compound; symmetry; functional; remark; result; experiment
Am(CO3)F; P-62m, no. 189; HSE06; -; calculated direct band gap 3.37 eV; -
Na3SbO3; I-43m, no. 217; HSE06; -; "calculated direct band gap 4.12 eV; calculated band gap with SOC 4.03 eV; calculated minimum direct band gap with spin-orbit coupling 4.07 eV"; -
Fr3NaMn2Cl8; P-3m1; HSE06; -; "calculated direct band gap 5.29 eV; calculated band gap with SOC 5.26 eV"; -
Er(OH)2Br; P2_1/m, no. 11; r2SCAN+rVV10; 4f levels left out; calculated direct band gap 4.42 eV; -
Sr2InS4; P-1; r2SCAN+rVV10; -; calculated direct band gap 1.97 eV; -
Sr2Ag2TeSeF2; P4mm, no. 99; HSE06; -; "calculated direct band gap 1.93 eV; calculated band gap with SOC 1.73 eV; calculated minimum direct band gap with spin-orbit coupling 1.73 eV"; -
CaHf(PO4)2; P-3m1, no. 164; HSE06; -; "calculated direct band gap 5.85 eV; calculated band gap with SOC 5.76 eV; calculated minimum direct band gap with spin-orbit coupling 5.82 eV"; -
barium titanium palladium arsenide BaTiPdAs2; I-4m2, no. 119; HSE06; -; "calculated direct band gap 0.50 eV; calculated band gap with SOC 0.38 eV; calculated minimum direct band gap with spin-orbit coupling 0.49 eV"; -
Na3IrCl7; Cm; HSE06; -; calculated direct band gap 1.36 eV; -
Tl2AgBr3Cl; Amm2, no. 38; HSE06; -; "calculated direct band gap 0.94 eV; calculated band gap with SOC 0.79 eV"; -
ZnMnTi(PO4)3; Cc, no. 9; HSE06; -; calculated direct band gap 2.83 eV; -
RbTaTeO6; P-31c, no. 163; r²SCAN; -; "calculated direct band gap 2.99 eV; calculated band gap with SOC 2.95 eV"; -
RbDy(SO4)2; Pnna; HSE06; 4f levels left out; calculated direct band gap 7.78 eV; -
AgH2As3O9; P-1, no. 2; HSE06; -; "calculated direct band gap 2.82 eV; calculated band gap with SOC 2.70 eV"; -
NiSO4; Pmn2_1, no. 31; HSE06; -; calculated direct band gap 5.38 eV; -
thallium gallium selenide TlGaSe2; I4/mcm, no. 140; HSE06; -; "calculated direct band gap 0.93 eV; calculated band gap with SOC 0.72 eV; calculated minimum direct band gap with spin-orbit coupling 0.72 eV"; TlGaSe2 (monoclinic, C2/c): band gap = 1.95 eV (indirect)
Li2WO3(TeO3); P2_1/c, no. 14; HSE06; -; "calculated direct band gap 4.92 eV; calculated band gap with SOC 4.80 eV; calculated minimum direct band gap with spin-orbit coupling 4.83 eV"; -
ordered W0.5Mo0.5Se2; P-6m2, no. 187; HSE06; -; "calculated direct band gap 1.67 eV; calculated band gap with SOC 1.30 eV; calculated minimum direct band gap with spin-orbit coupling 1.36 eV"; "W0.5Mo0.5Se2 (monolayer, P63/mmc): optical gap = 1.57 eV (monolayer, 300 K, photoluminescence); W0.5Mo0.5Se2 (alloy, P63/mmc): smallest direct gap = 1.56 eV (optical absorption at room temperature)"
ordered Sr0.5Ca0.5CdO2; Cmmm, no. 65; HSE06; -; "calculated direct band gap 1.54 eV; calculated band gap with SOC 1.54 eV"; -
bismuth aluminum oxide BiAlO3; R3m, no. 160; HSE06; -; "calculated direct band gap 4.16 eV; calculated band gap with SOC 3.70 eV; calculated minimum direct band gap with spin-orbit coupling 3.79 eV"; -
LiMoO2(PO4); P2_1/c, no. 14; r²SCAN; -; calculated direct band gap 3.18 eV; -
strontium cobalt niobium oxide Sr3Co2NbO9; C2, no. 5; HSE06; -; calculated direct band gap 1.23 eV; -
NiSeO4; C2/c; HSE06; -; calculated direct band gap 4.22 eV; -
Na2PbNpS4; P2/m; HSE06; -; calculated direct band gap 1.84 eV; -